compound & space group & system & functional & volume [Å³/atom] & experiment \\
\hline
C10H24N2NiO6 & C2 & at 1 GPa & rVV10 & 8.1 & C10H24N2NiO6 (C2) at ambient pressure: volume 8.98 Å³/atom (293 K, diffraction) \\
tetragonal FeGa2Ni & P4/mmm & - & SevenNet-0 (machine-learned potential) & 12.3 & - \\
monoclinic BaCuF6Ni & C2 & - & MACE-MPA-0 (machine-learned potential) & 16.2 & - \\
Fe2CoPtNi2 & P4mm & - & PET-OMat-S (machine-learned potential) & 12.1 & - \\